When Y2Ir2Cu intermetallic (space group #71) (-4.5% [010] uniaxial strain, lateral dimensions fixed) is calculated with r2SCAN meta-GGA (remark: without LO-TO splitting), the top zone-centre optical mode is 240 cm⁻¹.
When In4AlGaP2As4 (space group Cm) (-1.5% biaxial strain in the (001) plane) is calculated with r2SCAN meta-GGA, the mean atomic volume is 25 A^3/atom.
We ran r2SCAN meta-GGA on TaNi2Ga intermetallic (space group #123) and found that its ρ_calc is 11.82 g/cm^3, its mean nearest-neighbour distance is 2.521 angstrom, its a-axis length is 2.799 angstrom, its lattice constant c is 6.597 angstrom and its average of the 12 shortest interatomic distances from the Ta site is 2.733 angstrom.
We ran HSE06 hybrid DFT on BaCO3 (space group #40) (using the SrCO3 cell parameters) (remark: doubtful: a control may not isolate what it is meant to, or may not be quite as described) and found that its theoretical lowest direct band-gap energy E_dir is 6.181 eV.
We ran HISS on CaRhAl intermetallic (space group #189) and found that its mean atomic volume is 19 A^3/atom.
When ordered ZnSn0.5Ge0.5N2 (space group #82) is calculated with mTASK, the me* is 0.14 m_e.
When K2SrSiO4 (space group I-42m) is calculated with r2SCAN meta-GGA, the me* is 0.49 m_e.
We ran r2SCAN meta-GGA on InMg intermetallic (space group #123) and found that its mean atomic volume is 23 A^3/atom. In the lab, it shows a volume of 23.03 Å³/atom (diffraction).
When V4GaSn intermetallic (space group #123) is calculated with DFT (PBEsol), the mean atomic volume is 14 A^3/atom.
We ran LC-ωPBE on KLaSi2O6 (space group #225) and found that its bulk modulus K is 253 GPa.
We ran BEEF-vdW on the lithium beryllium arsenide LiBeAs (space group #186) (remark: without LO-TO splitting) and found that its top zone-centre optical mode is 481 cm⁻¹.
We ran MACE-MPA-0 (machine-learned potential) on ordered Ba0.5Sr0.5Ga2O4 (space group #162) and found that its elastic stiffness c44 is 37.58 GPa, its polycrystalline Poisson's ratio ν (Hill average) is 0.320, its polycrystalline longitudinal elastic wave velocity vl is 5.218 km s⁻¹, its S-wave velocity of the polycrystalline material is 2.686 km s⁻¹ and its Debye temperature from elastic wave velocities is 361.8 K.